First-principles data

When LiUCo₂B₈ (space group Pmc2₁, No. 26) is calculated with r2SCAN, the modulus of rigidity (G) is 161 GPa and the Young's modulus is 382 GPa.
When manganese aluminum oxide spinel is calculated with r2SCAN+U, the modulus of rigidity (G) is 84 GPa and the Young's modulus is 222 GPa. In the lab, it shows a shear modulus of 88.7 GPa (single crystal, Brillouin scattering).